Computed values

Task: estimate the DFT-PBEsol result for cubic Sr2HfTiO6 (No. 225).
Answer: volume 13 Å^3/atom

Task: estimate the DFT-PBE result for S_N (next to 3 In, 1 Sc and 2 Y) in monoclinic YScInN3 (No. 11) (substituted fraction x = 1/12).
Answer: lattice parameter a 4.813 Å, b-axis lattice constant 4.781 Å, c lattice constant 7.690 Å, doped-site bond distance d_avg, averaged over the 6 nearest neighbours 2.595 Å and lattice volume change on a per-atom basis 6.119 %

Task: estimate the PET-MAD-S 1.6 (machine-learned potential) result for orthorhombic LaWB4 (No. 65).
Answer: incompressibility 183 GPa

Task: estimate the PET-OMat-S (machine-learned potential) result for neutral V_Mo in hexagonal W2MoN3 (No. 187) (vs. pure elements, 24 atoms/cell).
Answer: defect formation energy -1.2 eV

Task: estimate the DFT-PBE result for In4GaP5 (R3m).
Answer: formation energy per atom -0.3 eV atom⁻¹

Task: estimate the DFT-PBE result for neutral Hf_Sr in a sheet of SrHfSe6 (calculated in a cell of 32 atoms) (remark: doubtful).
Answer: vacuum work function 4.7 eV

Task: estimate the DFT-PBE result for the (110) surface plane of Heusler Ni2MnSn (4.3 Å thick film).
Answer: magnetic moment 1.2 Bohr magnetons per atom

Q: What does hybrid DFT (HSE06) give for rock-salt PbTe?
A: The computed largest eigenvalue gap in the neighborhood of the Fermi level is 1.108 eV and the computed E_LUMO − E_HOMO is 1.108 eV.
Experimentally, PbTe (Fm-3m) has a band gap of 0.29 eV (powder, diffuse reflectance).